Benchmark for defect pyrochlore PbSnO3

### Band gap
| source | value | notes |
|---|---|---|
| rev-vdW-DF2 | 0.00 eV | calculated |
| r2SCAN | 0.00 eV | calculated |
| N12 | 0.00 eV | calculated |
| LDA | 0.00 eV | calculated |
| PBEsol | 0.00 eV | calculated |
| mBEEF | 0.00 eV | calculated |
| r2SCAN+rVV10 | 0.00 eV | calculated |
| r2SCAN+SOC | 0.00 eV | calculated |
| HSE06 | 0.00 eV | calculated |
| HISS | 0.00 eV | calculated |
| lab | 2.8 eV | powder, UV-vis diffuse reflectance |

### Lattice constant a
| source | value | notes |
|---|---|---|
| r2SCAN+rVV10 | 10.61 Å | calculated |
| r2SCAN | 10.62 Å | calculated |
| lab | 10.719 Å | diffraction |

### Volume
| source | value | notes |
|---|---|---|
| rev-vdW-DF2 | 15.3 Å³/atom | calculated |
| r2SCAN+rVV10 | 14.91 Å³/atom | calculated |
| PBEsol | 14.95 Å³/atom | calculated |
| HSE06 | 14.9 Å³/atom | calculated |
| LDA | 14.58 Å³/atom | calculated |
| PET-MAD-S 1.6 (machine-learned potential) | 15.01 Å³/atom | calculated |
| r2SCAN | 14.97 Å³/atom | calculated |
| HISS | 14.61 Å³/atom | calculated |
| r2SCAN+SOC | 14.98 Å³/atom | calculated |
| lab | 15.39 Å³/atom | diffraction |